Calculated properties

compound; symmetry; system; functional; remark; result; lab value
HfTiN; Pmn21; -; DFT-PBE; -; E_f -1.3 eV atom⁻¹; -
Cd1 In1 O4 Sc1; R3m; -; DFT-PBE; -; electron effective mass m* 0.26 m_e; -
GeSnS2Se2; -; sheet; HSEsol; -; calculated E_g (direct) 1.328 eV; -
O6 Pb2 Sn1 Ti1; P4/mmm; -; DFT-PBE; doubtful: it includes the strain energy of another functional's geometry; E_f -1.7 eV atom⁻¹; -
Se2 Ta1; P6_3/mmc; -; PBE+D3(BJ); -; frequency of the lowest Γ-point optical mode (negative values denote imaginary frequencies) 27.92 cm⁻¹; -
3C-SiC; F-43m; -; LAK; doubtful: it includes the strain energy of another functional's geometry; E_f -0.3 eV atom⁻¹; formation enthalpy -65.3 kJ/mol, or -0.338 eV/atom (β, cubic, 298 K)
Hf3SiSe8; C2/m; -; DFT (LDA); -; E_f -0.9 eV atom⁻¹; -
Cd2SSe; R3m; +1.5% biaxial strain in the (0001) plane; vdW-DF; -; electron effective mass m* 0.07 m_e; -
ThCr2Si2-type LaCo2P2; I4/mmm; +1% biaxial strain in the (110) plane; SevenNet-l3i5 (machine-learned potential); -; volume per atom 16 Å3/atom; -
Ge4 Nb1 Ti1; F222; -4.5% biaxial strain parallel to (001); DFT-PBE; -; "maximum first-shell Nb–neighbour separation r_max 2.788 Å; strain component in the direction normal to (001) 2.580 %"; -
B6 Pt1 Rh5; R32; -; DFT-r2SCAN; doubtful: it includes the strain energy of another functional's geometry; E_f -0.3 eV atom⁻¹; -
As2 Mg1 Pb1; P3m1; -; SCAN; -; N(E) within ~0.2 eV of E_F 0.092 states/eV per atom; -
C1 In1; P6_3mc; lattice fixed to that of InN; DFT (LDA); -; frequency of the lowest Γ-point optical mode (negative values denote imaginary frequencies) 71.71 cm⁻¹; -
RuCo2NiSi8; C2/m; -1% biaxial strain in the (010) plane; SevenNet-0 (machine-learned potential); -; volume per atom 14 Å3/atom; -
C1 N3 Ti4; Pmmm; -1% biaxial strain parallel to (010); PET-MAD-S 1.6 (machine-learned potential); -; "E_strain 3.736 meV/atom; average in-plane stress (σ_xx + σ_yy)/2 (tensile > 0) -6.351 GPa"; -
C2 N4 Nb5 Ta1; C2/m; +1.6% (010) biaxial strain, out-of-plane dimension fixed; DFT-r2SCAN; -; "N(E) within ~0.4 eV of E_F 0.353 states/eV per atom; E_strain 11.85 meV/atom; average in-plane stress (σ_xx + σ_yy)/2 (tensile > 0) 10.63 GPa"; -
NiAs-type PtSn; -; -3% strain along the [11-20] axis, no transverse cell relaxation; DFT-PBEsol; -; frequency of the lowest Γ-point optical mode (negative values denote imaginary frequencies) 84.78 cm⁻¹; -
K1 Ni2 Se2; I4/mmm; -2% biaxial strain parallel to (001); AM05; -; volume per atom 19 Å3/atom; unstrained K1 Ni2 Se2 (I4/mmm): volume 20.49 Å³/atom (diffraction)
As4 S4 Se1 Te1; Imm2; -; r2SCAN+D3(BJ); -; volume per atom 28 Å3/atom; -
Ba1 Hf2 O6 Sr1; R3m; -; rSCAN; doubtful; volume per atom 14 Å3/atom; -
B2 In1 P3; Fmm2; -; rev-vdW-DF2; -; volume per atom 19 Å3/atom; -
Mo1 Ta1; Cmmm; +1.6% (001) biaxial strain, out-of-plane dimension fixed; EAM (force field); -; "E_strain 13.36 meV/atom; average in-plane stress (σ_xx + σ_yy)/2 (tensile > 0) 7.703 GPa"; -
H7 Mg3 Re1; P6_3/mmc; -; DFT-PBEsol; -; volume per atom 10 Å3/atom; -
cubic Laves phase TiCo2; -; -; DFT-PBEsol; -; volume per atom 12 Å3/atom; volume 12.55 Å³/atom (diffraction)